DFT results

HSE06 hybrid DFT run on Ag₄Pd₂Ba [I4/mmm, no. 139] finished: volume = 20 A^3/atom
DFT (PBEsol) run on RbAsCl₃F [P1, no. 1], under biaxial strain of -3% in the (001) plane (remark: without LO-TO splitting) finished: highest-frequency Γ mode without LO–TO splitting = 598 cm⁻¹
r2SCAN meta-GGA run on Mg₂GeO₄ [Imma, no. 74], under 16 GPa finished: min. optical phonon freq. at Γ (imag. as negative) = 167.3 cm⁻¹, average high-frequency dielectric constant = 3.120, orientationally averaged refractive index in the long-wavelength limit = 1.766; vs measured: Mg2GeO4 (Fd-3m) at ambient pressure: refractive index = 1.769 (powder, at 589 nm, grain immersion in white light)
rVV10 run on CdPt₅ [C2/m, no. 12] (remark: doubtful: it includes the strain energy of another functional's geometry) finished: E_f = -0.1 eV/atom
rVV10 run on BClBrI [P2₁/m, no. 11] finished: volume = 31 A^3/atom
PET-OMAD-S (machine-learned potential) run on Cd₂Ag₂I₃Cl₃ [Cm, no. 8] finished: bulk elastic modulus = 23 GPa
OFR2 run on Ti2Ru [P4/mmm] finished: electronic density of states near the Fermi level (within about 0.2 eV) = 0.864 states/eV per atom
r2SCAN meta-GGA run on Cs2Rb2MgCd3P4 [Fmm2] finished: electron effective mass = 0.24 m0
r2SCAN meta-GGA run on zincblende MgSe [F4̄3m, no. 216] finished: bulk elastic modulus = 50 GPa; vs measured: MgSe (Fm-3m): bulk modulus = 62.8 GPa (powder, energy-dispersive X-ray diffraction under pressure)
PET-MAD-S 1.6+D3(BJ) (machine-learned potential) run on NbAu₃Te₄ [P4̄3m, no. 215], under biaxial strain of -3% in the (110) plane finished: volume = 28 A^3/atom
optB86b-vdW run on Cu₄PdSb [F4̄3m, no. 216] finished: electronic density of states near the Fermi level (within about 0.2 eV) = 0.405 states/eV per atom
r2SCAN meta-GGA run on Fe₂Mn [Cmcm, no. 63], under biaxial strain of +1.2% in the (100) plane finished: distance from manganese to the furthest atom in its first coordination sphere = 2.476 Å, relative change in the (100) interplanar spacing = -0.814 %
DFT (PBEsol) run on AlIn₄N₂Sb₃ [R3m, no. 160] finished: E_f = 0.2 eV/atom
DFT (PBEsol) run on AlNi₄ZnP [P4/mmm, no. 123] finished: bulk elastic modulus = 184 GPa
DFT (PBEsol) run on SrBa₂B₂O₆ [R3̄m, no. 166] finished: G_VRH = 33.64 GPa, VRH Young's modulus = 88.91 GPa, elastic stiffness constant C11 = 172.0 GPa, elastic stiffness constant C12 = 83.33 GPa, elastic stiffness constant C13 = 52.29 GPa
DFT (PBEsol) run on Al₅Nb [Cm, no. 8] (remark: without LO-TO splitting) finished: highest-frequency Γ mode without LO–TO splitting = 361 cm⁻¹